{"compound": "magnesium tin nitride", "space_group": "R3m, rhombohedral", "method": "r²SCAN", "remark": "doubtful", "lattice thermal conductivity in the c direction at 300 K [W m⁻¹ K⁻¹]": 37.90}
{"compound": "Al2BeSiN4", "space_group": "I-42m, tetragonal", "method": "GGA-PBEsol", "remark": "doubtful: two programs disagree under PBEsol", "lattice thermal conductivity in the c direction at 300 K [W m⁻¹ K⁻¹]": 120.0}
{"compound": "Al2In3Sb5", "space_group": "R3m, rhombohedral", "method": "GGA-PBEsol", "remark": "doubtful: two programs disagree under PBEsol", "lattice thermal conductivity in the c direction at 300 K [W m⁻¹ K⁻¹]": 6.299}
{"compound": "Ba2Li2PAs", "space_group": "P-6m2, hexagonal", "method": "GGA-PBEsol", "remark": "doubtful: two programs disagree under PBEsol", "lattice thermal conductivity in the c direction at 300 K [W m⁻¹ K⁻¹]": 1.817}
{"compound": "2H-tin disulfide", "space_group": "P-3m1, trigonal", "method": "rVV10", "remark": "doubtful: two programs disagree under rVV10", "lattice thermal conductivity in the c direction at 300 K [W m⁻¹ K⁻¹]": 2.167, "experiment": "SnS2 (P-3m1): thermal conductivity 3.45 W/(m K) (nanostructure, 16 nm, in the basal plane, 295 K, microfabricated thermoelectric measurement platform)"}
{"compound": "magnesium cyanamide", "space_group": "R-3m, rhombohedral", "system": "-1% [11-20] uniaxial strain", "method": "r²SCAN", "remark": "doubtful", "lattice thermal conductivity in the c direction at 300 K [W m⁻¹ K⁻¹]": 31.23}
{"compound": "ZrGeO4", "space_group": "I-4m2", "method": "GGA-PBEsol", "remark": "doubtful", "lattice thermal conductivity in the c direction at 300 K [W m⁻¹ K⁻¹]": 8.241}
{"compound": "In2GaAlO6", "space_group": "P-6m2", "method": "r²SCAN", "remark": "doubtful: two programs disagree under PBEsol", "lattice thermal conductivity in the c direction at 300 K [W m⁻¹ K⁻¹]": 20.05}
{"compound": "Al3P2Sb", "space_group": "P-4m2, tetragonal", "method": "r²SCAN", "remark": "doubtful", "lattice thermal conductivity in the c direction at 300 K [W m⁻¹ K⁻¹]": 12.89}
{"compound": "AlGa2As3", "space_group": "I-4m2, tetragonal", "system": "pressure: 1.5 GPa", "method": "r²SCAN", "remark": "doubtful: two programs disagree under PBEsol", "lattice thermal conductivity in the c direction at 300 K [W m⁻¹ K⁻¹]": 31.76}
{"compound": "ZnCd2MgS4", "space_group": "P3m1, trigonal", "method": "r²SCAN", "remark": "doubtful", "lattice thermal conductivity in the c direction at 300 K [W m⁻¹ K⁻¹]": 5.747}
{"compound": "ZnMg2O3", "space_group": "I4/mmm, tetragonal", "method": "GGA-PBEsol", "remark": "doubtful", "lattice thermal conductivity in the c direction at 300 K [W m⁻¹ K⁻¹]": 13.38}
{"compound": "Cd5SSe2Te2", "space_group": "R3m", "method": "r²SCAN", "remark": "doubtful", "lattice thermal conductivity in the c direction at 300 K [W m⁻¹ K⁻¹]": 3.652}
{"compound": "ZnHg4S5", "space_group": "R3m, rhombohedral", "method": "GGA-PBEsol", "remark": "doubtful", "lattice thermal conductivity in the c direction at 300 K [W m⁻¹ K⁻¹]": 0.809}
{"compound": "AlGaN2", "space_group": "P3m1, trigonal", "system": "pressure: 9 GPa", "method": "GGA-PBEsol", "remark": "doubtful", "lattice thermal conductivity in the c direction at 300 K [W m⁻¹ K⁻¹]": 142.2}
{"compound": "AlGa2InO6", "space_group": "R-3, rhombohedral", "method": "GGA-PBEsol", "remark": "doubtful", "lattice thermal conductivity in the c direction at 300 K [W m⁻¹ K⁻¹]": 6.618}